First-principles data

HSEsol gives Al2In2PSbAs2 [C2, no. 5] a theoretical direct gap Eg,dir of 1.193 eV. HSE06@PBE gives Al2YLaO6 [R32, no. 155] ((0001) plane strained biaxially by -1.5%) a theoretical direct gap Eg,dir of 6.615 eV. GW (G0W0@PBE) gives Ge3TiO8 [P2/m, no. 10] (with the lattice vectors of Ge3HfO8) a theoretical direct gap Eg,dir of 2.747 eV. PBE0@PBE predicts that an ultrathin sheet of Pd2TeSeS2 (+1% in-plane biaxial strain) has a theoretical direct gap Eg,dir of 2.982 eV. r2SCAN gives cubic perovskite CsCdF3 [Pm-3m] (+3% biaxial strain in the (111) plane) a theoretical direct gap Eg,dir of 4.926 eV. HSE06 gives HgCdTe2 [P3m1, no. 156] a theoretical direct gap Eg,dir of 0.376 eV. PBE predicts that SnHfO4 [Cmmm, no. 65] (at 5 GPa) has a theoretical direct gap Eg,dir of 2.586 eV. HSE06@PBE gives AlGa2N3 [R3, no. 146] ((0001) plane strained biaxially by +2.4%) a theoretical direct gap Eg,dir of 3.301 eV. As measured, AlGa2N3 (alloy, P63mc) has a band gap of 4.09 eV (film, photoluminescence peak).